Simulation summary

Compound & Space group & experiment & Theory & Remark & Result \\
\hline
CoAlO$_{4}$H$_{2}$ & R$\bar{3}$m & - & HSE06 & - & theoretical smallest valence-to-conduction band separation at the same k-point 4.73 eV \\
MgWO4 & C2 & MgWO4 (wolframite, P2/c): band gap 4.06 eV (direct, optical absorption) & PBE & - & theoretical smallest valence-to-conduction band separation at the same k-point 5.07 eV \\
Pb$_{2}$TiSnO$_{6}$ & P4mm & - & r2SCANh & - & theoretical smallest valence-to-conduction band separation at the same k-point 3.47 eV; ρ$_{calc}$ 8.55 g/cm³; energy relative to competing phases 38 meV atom⁻¹ \\
CsPaSe$_{3}$ & Pm$\bar{3}$m & - & PBEsol & - & theoretical smallest valence-to-conduction band separation at the same k-point 0.92 eV \\
PtBrCl & P21 & - & HSE06 & - & theoretical smallest valence-to-conduction band separation at the same k-point 2.45 eV \\
K$_{2}$NaAs$_{7}$ & Cc & - & HSE06 & - & theoretical smallest valence-to-conduction band separation at the same k-point 2.06 eV \\
Ba$_{2}$DyBiO$_{6}$ & Fm$\bar{3}$m & - & HSE06 & 4f levels left out & theoretical smallest valence-to-conduction band separation at the same k-point 3.97 eV \\
InHf$_{2}$NbO$_{8}$ & P1 & - & r2SCANh & - & theoretical smallest valence-to-conduction band separation at the same k-point 4.35 eV; ρ$_{calc}$ 8.32 g/cm³ \\
barium hexafluoronickelate(IV) & R$\bar{3}$m & - & r2SCAN & - & theoretical smallest valence-to-conduction band separation at the same k-point 2.22 eV \\
Cs$_{2}$KZrOF$_{5}$ & I4mm & - & HSE06 & - & theoretical smallest valence-to-conduction band separation at the same k-point 6.70 eV \\
Th$_{2}$Au$_{2}$InAl & P$\bar{4}$m2 & - & r2SCAN & - & theoretical smallest valence-to-conduction band separation at the same k-point 0.24 eV \\
lutetium pyrosilicate & C2/m & optical gap 7.15 eV (10 K, exciton peak in synchrotron VUV luminescence excitation), density 6.23 g/cm³ (thortveitite type, monoclinic) & PBE0 & - & theoretical smallest valence-to-conduction band separation at the same k-point 7.25 eV; ρ$_{calc}$ 6.20 g/cm³; energy relative to competing phases -19 meV atom⁻¹ \\